{"compound": "LaSbTe", "space_group": "Pnma", "method": "r2SCAN+rVV10", "volume [Å3/atom]": 31}
{"compound": "Li7Si2B3O12", "space_group": "P-4", "method": "r²SCAN", "volume [Å3/atom]": 8}
{"compound": "cubic BTO", "method": "PBE", "volume [Å3/atom]": 13, "lab value": "volume 12.89 Å³/atom (diffraction)"}
{"compound": "cubic ZrNbAl4", "space_group": "F-43m, no. 216", "method": "r²SCAN", "volume [Å3/atom]": 17}
{"compound": "orthorhombic Zr2MnIrSi2", "space_group": "Pmn21, no. 31", "method": "r²SCAN", "volume [Å3/atom]": 16}
{"compound": "rhombohedral TiVO2", "space_group": "R-3m, no. 166", "method": "PBE", "volume [Å3/atom]": 10}
{"compound": "GaO", "space_group": "P63/mmc", "method": "r2SCAN+rVV10", "volume [Å3/atom]": 13}
{"compound": "Na2WO4", "space_group": "C2/c", "method": "PBE", "volume [Å3/atom]": 14, "lab value": "Na2WO4 (Fd-3m): volume 13.59 Å³/atom (298 K, diffraction)"}
{"compound": "tetragonal Be4ReN5", "space_group": "I-4, no. 82", "method": "r²SCAN", "volume [Å3/atom]": 9}
{"compound": "cubic TaNiAl", "space_group": "F-43m, no. 216", "method": "r²SCAN", "volume [Å3/atom]": 16}
{"compound": "monoclinic AgAuCl2", "space_group": "C2/m, no. 12", "method": "r2SCAN+rVV10", "volume [Å3/atom]": 25}
{"compound": "LiFeF4", "space_group": "Cmmm", "method": "PBE0", "volume [Å3/atom]": 11}
{"compound": "NpOF2", "space_group": "P63mc", "method": "r2SCAN+rVV10", "volume [Å3/atom]": 12}
{"compound": "tetragonal KSrCo2O4", "space_group": "I-4, no. 82", "method": "r2SCAN+U", "volume [Å3/atom]": 14}
{"compound": "orthorhombic K2AsH", "space_group": "Cmcm, no. 63", "method": "r2SCAN+rVV10", "volume [Å3/atom]": 31}
{"compound": "tetragonal KLiSe", "space_group": "P4/nmm, no. 129", "method": "r²SCAN", "volume [Å3/atom]": 24, "lab value": "volume 24.62 Å³/atom (diffraction)"}
{"compound": "rock-salt lithium iodide", "method": "PBE", "volume [Å3/atom]": 27, "lab value": "volume 27.00 Å³/atom (diffraction)"}
{"compound": "tetragonal LaCuOTe (lanthanum copper oxytelluride)", "space_group": "P4/nmm, no. 129", "method": "r2SCAN+rVV10", "volume [Å3/atom]": 20}
{"compound": "orthorhombic CaNiGe", "space_group": "Pnma, no. 62", "method": "PBE", "volume [Å3/atom]": 18}
{"compound": "hexagonal ScTeCl", "space_group": "P63mc, no. 186", "method": "PBE", "volume [Å3/atom]": 33}
{"compound": "trigonal Sr3Pb2Ta4O15", "space_group": "P-3c1, no. 165", "method": "HSE06", "volume [Å3/atom]": 13}
{"compound": "Ti(TeO3)2", "space_group": "P21", "method": "r²SCAN", "volume [Å3/atom]": 15}
{"compound": "rhombohedral Rb6O(O2)2", "space_group": "R-3, no. 148", "method": "r2SCAN+rVV10", "volume [Å3/atom]": 22}
{"compound": "HoRhO3", "space_group": "Pnma", "method": "PBE", "volume [Å3/atom]": 12}
{"compound": "tetragonal Cs2BiInI6", "space_group": "I4/m, no. 87", "method": "r²SCAN", "volume [Å3/atom]": 49}
{"compound": "NiCo2O4", "space_group": "Imma", "method": "r2SCAN+U", "volume [Å3/atom]": 10}
{"compound": "tetragonal CsKSnI6", "space_group": "I-4, no. 82", "method": "r2SCAN+rVV10", "volume [Å3/atom]": 42}
{"compound": "trigonal Ge3N4 (germanium nitride)", "space_group": "P3m1, no. 156", "method": "r²SCAN", "volume [Å3/atom]": 11}
{"compound": "Mn3Co3B2", "space_group": "Pmmm", "method": "r²SCAN", "volume [Å3/atom]": 10}
{"compound": "monoclinic NaBiSeS", "space_group": "Cc, no. 9", "method": "HSE06+D3", "volume [Å3/atom]": 24}
{"compound": "trigonal Li3FeF6 (lithium hexafluoroferrate)", "space_group": "P-31c, no. 163", "method": "r2SCAN+U", "volume [Å3/atom]": 10}
{"compound": "tetragonal SrBi3O4Cl3", "space_group": "I4mm, no. 107", "method": "HSE06+D3", "volume [Å3/atom]": 18}